rhombohedral ordered ScSe$_{0.5}$S$_{0.5}$ in R$\bar{3}$m, #166 | MS-PBEl | mean atomic volume: 19.4 Å3/atom
hexagonal Ti$_{2}$Ge in P$\bar{6}$2m, #189 | r2SCAN | mean atomic volume: 16.2 Å3/atom
Sn6STe5 in P-3m1 | B3LYP | mean atomic volume: 33.1 Å3/atom
tetragonal ZrGeO$_{4}$ in I4$_{1}$/a, #88, biaxial ε$_{∥}$ = -0.8%, (100) plane | r2SCAN | mean atomic volume: 10.4 Å3/atom; vs measured: unstrained ZrGeO4 (I41/a): volume 10.41 Å³/atom (diffraction)
tetragonal YNiP$_{2}$ in I$\bar{4}$m2, #119 | WC | mean atomic volume: 16.3 Å3/atom
tetragonal CuNiGaAl in P4mm, #99 | HSE06 | mean atomic volume: 12.6 Å3/atom
KRb3AuICl2 in Pm | r2SCAN+D3(BJ)-ATM | mean atomic volume: 38.8 Å3/atom
BI3 in P63/m, at 4 GPa | rVV10 | mean atomic volume: 30.4 Å3/atom; vs measured: BI3 (P63/m) at ambient pressure: volume 38.48 Å³/atom (diffraction)
PbHfO3 in R3m, -1.5% biaxial strain in the (0001) plane | PBEsol | mean atomic volume: 13.8 Å3/atom; vs measured: unstrained PbHfO3 (Pbam): volume 13.97 Å³/atom (diffraction)
orthorhombic IrSbS in Pca2$_{1}$, #29 | PBEsol | mean atomic volume: 18.2 Å3/atom; vs measured: volume 18.23 Å³/atom (diffraction)
LaCuIn3 in I4mm | LDA | mean atomic volume: 22.4 Å3/atom
tetragonal ordered HgS$_{0.25}$Se$_{0.75}$ in P$\bar{4}$m2, #115 | PBEsol | mean atomic volume: 27.9 Å3/atom
InGa5PBi5 in Pmm2 | LDA | mean atomic volume: 29.5 Å3/atom
Ca2Cu4Te3Se in Cm | HISS | mean atomic volume: 23.2 Å3/atom
monoclinic ordered InBr$_{0.25}$Cl$_{0.75}$ in Cm, #8 | r2SCAN | mean atomic volume: 30.5 Å3/atom
InGaSSe2 in Cc | r2SCAN | mean atomic volume: 26.5 Å3/atom